Simulation summary

Compound, Space group, Method, Cell volume per atom [Å3/atom], experiment
Sb4Se3Te3, Pm, SevenNet-0+D3(BJ) (machine-learned potential), 28.7, -
NaCl-type SnSe, -, PET-MAD-S 1.6 (machine-learned potential), 27.4, volume 27.27 Å³/atom (diffraction)
sphalerite ZnTe, -, PBE, 29.5, volume 28.22 Å³/atom (diffraction)
Al3GaAs4, Pm-3m, PBE, 19.0, -
W2Ni, I4/mmm, RPBE, 14.7, -
WMo2VS6O2, Cm, PBE+D3(BJ), 16.1, -
Li8SeS3, Pm-3m, MACE-MPA-0 (machine-learned potential), 16.3, -
Cs2KCrF6, Fm-3m, MACE-MPA-0 (machine-learned potential), 19.9, volume 18.25 Å³/atom (diffraction)
Ga8P6AsSb, Cm, AM05, 21.9, -
InTe, Fm-3m, PBE, 30.7, volume 29.22 Å³/atom (diffraction)
HfTiO4, C2/m, PBEsol, 12.6, -
L11 PtCu, -, EAM (force field), 12.8, -